Q: What does GGA-PBEsol give for HfZr₃Se₈ (No. 38) (remark: doubtful: the gap is so narrow that the bands may be inverted)?
A: The direction-averaged hole mass mh (harmonic mean) is 0.243 mₑ.

Task: estimate the rev-vdW-DF2 result for Cd₂Si₂P₃I₃ (No. 8) (pressurized to 2 GPa).
Answer: average DOS within approximately ±0.2 eV of the Fermi level 0.241 states/eV per atom

Q: What does EAM (force field) give for TaWMo₂ (No. 10) (biaxial ε∥ = +2%, (001) plane)?
A: The atomic volume is 16.6 A^3/atom.

Task: estimate the r²SCAN+SOC result for Hg₂ZnTe₃ (No. 5) (uniaxial strain ε = -0.5% along [100]).
Answer: direction-averaged hole mass mh (harmonic mean) 0.602 mₑ

Task: estimate the GGA-PBEsol result for MgO (magnesia) (pressurized to 5 GPa).
Answer: mean clamped-ion dielectric constant 3.129, static refractive index n(0) averaged over directions 1.769 and Δn (ne − no) 0.000
As measured, MgO (Fm-3m) at ambient pressure has a refractive index of 1.7 (infrared material). As measured, MgO (NaCl type, Fm-3m) at ambient pressure has an electronic permittivity of 2.95 (infrared reflectivity oscillator fit).

Q: What does PET-OMAD-S (machine-learned potential) give for CuIn (No. 123) (initial structure: P4/mmm)?
A: The atomic volume is 16.6 A^3/atom.

Task: estimate the GGA-PBE result for Ga2AsSb (Pmm2) (-2.4% biaxial strain in the (100) plane).
Answer: E_strain 11.69 meV atom⁻¹ and mean in-plane normal stress in the tension-positive convention -2.843 GPa

Task: estimate the GGA-PBEsol result for ScNbO₄ (scandium orthoniobate) (No. 115).
Answer: atomic volume 10.4 A^3/atom

Q: What does GGA-PBEsol give for FeNiB₂ (No. 74) (biaxial ε∥ = +4.5%, (001) plane)?
A: The average DOS within approximately ±0.2 eV of the Fermi level is 0.491 states/eV per atom, the spin polarization around the Fermi energy is -51.26 %, the maximum local spin moment is 0.888 Bohr magnetons, the E_strain is 45.63 meV atom⁻¹ and the mean in-plane normal stress in the tension-positive convention is 19.56 GPa.

Task: estimate the GGA-PBEsol result for LaFeSi (No. 129) (uniaxial strain ε = -4.5% along [001]).
Answer: average Poisson strain 0.741 %

Task: estimate the r²SCAN result for MgZnO2 (Cm) (-1% biaxial strain in the (100) plane).
Answer: maximum first-shell bond length around zinc 1.985 Å and (100) out-of-plane strain 1.054 %

Task: estimate the GGA-PBEsol result for ZrSiO₄ (zirconium orthosilicate) (No. 216).
Answer: cell parameter a 8.244 Å, crystal density 2.173 g cm⁻³, mean nearest-neighbour (NN) spacing 1.680 Å, smallest first-neighbour distance of zirconium 1.942 Å and maximum first-shell bond length around zirconium 1.942 Å
As measured, ZrSiO4 (α, I41/amd) has a density of 4.7 g/cm³.

Q: What does DFT-LDA give for α-lead monoxide (No. 129)?
A: The atomic volume is 18.9 A^3/atom.
Experimentally, it has a volume of 19.83 Å³/atom (295 K, diffraction).

Q: What does r²SCAN give for ScPb₂TaO₆ (No. 38)?
A: The atomic volume is 13.8 A^3/atom.

Task: estimate the vdW-DF-cx result for LiSbTe₂ (No. 164) (uniaxial strain ε = -3% along [0001]).
Answer: E_strain 3.534 meV atom⁻¹ and uniaxial stress (+ tensile, − compressive) -1.261 GPa

Task: estimate the HSE result for Li4MnCo3O8 (R-3m).
Answer: total magnetic moment per atom 0.12 μB/atom